Calculated properties

With DFT-PBE, we obtain for NaZnHF2 (Pmmm) (at 5 GPa) an a-axis length of 3.184 Å, a cell parameter along the b axis of 2.935 Å, a length of lattice vector c of 5.735 Å, a density of 3.947 g/cc, a nearest-neighbor distance averaged over all atoms of 2.007 Å and an average of the 2 shortest interatomic distances from the F site of 2.171 Å.

Calculations on Al4P2AsSb (Pmm2) with DFT-PBEsol yield a CBM effective mass of 0.27 m₀.

With PBE0@PBE, we obtain for α-quartz GeO$_{2}$ a calculated E$_{g}$^dir of 6.128 eV. In experiments on it, the band gap is 6.6 eV (hexagonal, quartz type).

With RPBE, we obtain for Zr$_{6}$TiTe$_{2}$ (P$\bar{6}$2m) an atomic volume of 22.7 Å^3/atom.

With r2SCAN+D3(BJ), we obtain for MgIn$_{3}$ (Pm$\bar{3}$m) (on the lattice of NaIn3) (remark: doubtful) an avg. Fermi velocity v$_{F}$ of 13.54 10⁵ m/s.

Calculations on MgZnSi2O6 (Cm) (on the lattice of MgZnGe2O6) with HSE06@PBE yield a calculated E$_{g}$^dir of 5.163 eV.

With DFT-PBEsol, we obtain for Ga8As7P (P3m1) (-1.6% biaxial strain in the (0001) plane) an ε$_{⊥}$ (normal to the (0001) plane) of 0.630 %.

With DFT-PBE, we obtain for In2TeS (Ima2) an atomic volume of 30.7 Å^3/atom.

With DFT-PBE, we obtain for Hf$_{4}$CN$_{3}$ (Cmmm) (-0.5% biaxial strain in the (001) plane) an atomic volume of 11.9 Å^3/atom.

Calculations on cubic SrTiO$_{3}$ with DFT-PBEsol yield a CBM effective mass of 0.54 m₀. Measurements on SrTiO3 (Pm-3m) find an electron mass of 1.5 mₑ (a cyclotron mass, at a low temperature, by quantum oscillations, on electron-doped single crystals).

Calculations on YNbO$_{4}$ (P2$_{1}$/c) with DFT-PBEsol yield a ΔH$_{f}$ of -3.20 eV/atom.

With MACE-MPA-0 (machine-learned potential), we obtain for Mg$_{2}$PCl (R3m) an elastic stiffness constant C$_{44}$ of 6.52 GPa.

Calculations on AuNaTe$_{4}$ (P2/c) with DFT-PBEsol (remark: doubtful: it includes the strain energy of another functional's geometry) yield a ΔH$_{f}$ of -0.21 eV/atom.

With DFT-PBE, we obtain for VPtS$_{2}$Se$_{2}$ (P3m1) (on the lattice of SnPtS2Se2) a density of states N(E) averaged over approximately E$_{F}$ ± 0.4 eV of 0.550 states/eV per atom, a DOS spin polarization near E$_{F}$ of 75.82 % and a maximum spin magnetic moment on a single atom of 1.402 μB.

With SCC-DFTB (tight binding), we obtain for Ag (Fm-3m) (+3.6% uniaxial strain along [110]) an atomic volume of 19.4 Å^3/atom. As measured, unstrained Ag (Fm-3m) has a volume of 16.87 Å³/atom (diffraction).

With MACE-MPA-0+D3(BJ) (machine-learned potential), we obtain for ScAlO$_{3}$ (R3c) an atomic volume of 9.8 Å^3/atom. Measurements on ScAlO3 (Pnma) find a volume of 9.30 Å³/atom (293 K, diffraction).